formula	symmetry	system	experiment	functional	remark	result
LaRuSiO5	C2/c	-	-	DFT (r2SCAN)	-	ΔE$_f$ -2.64 eV per atom
Co1 Fe3 Nd2 Si4	No. 129	-	-	DFT (r2SCAN)	-	modulus of rigidity (G) 72 GPa; elastic modulus 180 GPa
Hf1 S5 Y2	No. 62	-	volume = 19.96 Å³/atom (diffraction)	r2SCAN+rVV10	-	volume per atom 20.0 Å³ per atom
Mn1 S2 Sn1	No. 31	-	-	r2SCAN+rVV10	-	volume per atom 23.2 Å³ per atom
Bi1 Mo1 O3	No. 1	-	-	r2SCAN+rVV10	the magnetic order is undecided	largest local moment 0.26 Bohr magnetons; magnetization 0.02 T; Fermi-level spin polarization magnitude 12 %; energy by which FM order is favored over the best competing order -4 meV per magnetic atom
Mn2 Si2 Y1	No. 139	j: 0.65, double counting: fixed, bands: pbesol, kelvin: 600	-	PBEsol+DMFT at 600 K with J = 0.65 eV and a fixed double counting	-	minimum of the magnetic-ion character at the VBM and at the CBM (DMFT, 0 if gapless or if the gap is set by a wide band) 0.00 %
C2 Fe1 Th2	No. 139	double counting: fixed, bands: pbesol, kelvin: 600	-	PBEsol+DMFT at 600 K with a fixed double counting, paramagnetic	-	paramagnetic DMFT band gap 0.0 eV; largest long-lived local moment of the paramagnet along a single axis from dynamical mean-field theory 2.11 Bohr magnetons; largest DMFT instantaneous local moment m$_{inst}$ along the spin quantisation axis 2.49 Bohr magnetons
Li2 O5 V3	No. 12	-	-	r2SCAN+U	-	ΔE$_f$ -2.43 eV per atom
Al1 F3	No. 214	-	Al1 F3 (R-3c): bulk modulus = 53.06 GPa (powder, 295 K, diamond-anvil X-ray diffraction)	DFT (r2SCAN)	-	K$_0$ 38 GPa
Ca4 Ni1 O5	No. 51	-	-	r2SCAN+U	the magnetic order is undecided	net magnetization 0.00 μB per atom
Sr3YSb3	R3	no spin	-	DFT (r2SCAN)	-	ΔE$_f$ -1.29 eV per atom
F6 K1 Nb1	No. 225	-	-	a learned potential, harmonic, on a structure that the potential relaxed and DFT didn't	-	wavenumber of the lowest-lying q = 0 optical phonon computed with an ML potential (negative for an unstable mode) -7 cm⁻¹; MLIP highest zone-center phonon frequency without the non-analytical correction 703 cm⁻¹; phonon ω$_{min}$ over cell-doubling q (ML potential, < 0 if imaginary) 6 cm⁻¹; highest phonon wavenumber calculated with a machine-learning force field 705 cm⁻¹
Cr1 Mg3 Se4	No. 221	-	-	DFT (r2SCAN)	-	modulus of rigidity (G) 47 GPa; elastic modulus 115 GPa
Co1 F3	No. 15	-	Co1 F3 (rhombohedral VF3 type, R-3c): ordered moment = 4.4 μB (for Co, neutron diffraction)	r2SCAN+U	-	largest local moment 3.10 Bohr magnetons; magnetization 0.00 T; energy by which FM order is favored over the best competing order -129 meV per magnetic atom
Zn2InN	P1	-	-	DFT (r2SCAN)	-	mass density 7.10 g/cm³; decomposition energy (negative if stable) 54 meV atom⁻¹; cohesive energy 2.53 eV per atom; total DOS at the Fermi energy 0.12 per eV per atom
BaCdSbCl	P4/nmm	-	-	hybrid DFT (HSE06)	-	calculated smallest direct gap 0.41 eV; calculated band gap with SOC 0.19 eV
NaLi2Mn4N3S	P4mm	-	-	DFT (r2SCAN)	-	ΔE$_f$ -0.54 eV per atom
Sr3WCr2MnCu2	P-3m1	-	-	DFT (r2SCAN)	-	volume per atom 26.0 Å³ per atom
Cu4 O1	No. 10	-	-	DFT (r2SCAN)	-	mass density 8.03 g/cm³; cohesive energy 3.95 eV per atom; total DOS at the Fermi energy 0.255 per eV per atom
Ba1 S6 Sb2 Sn1	No. 15	-	-	DFT (r2SCAN)	-	net magnetization 0.00 μB per atom
Ba1 In1 Ni1 O4	No. 4	-	-	r2SCAN+U	-	ΔE$_f$ -1.74 eV per atom
O7 Ti5	No. 12	-	-	hybrid DFT (HSE06)	-	calculated energy band gap 0.00 eV
Co3 Fe4 Ni1	No. 10	-	-	DFT (r2SCAN)	-	mass density 8.33 g/cm³; decomposition energy (negative if stable) 28 meV atom⁻¹; cohesive energy 4.85 eV per atom; total DOS at the Fermi energy 0.39 per eV per atom
Lu2 S4 Zn1	No. 227	-	-	DFT (r2SCAN)	-	K$_0$ 76 GPa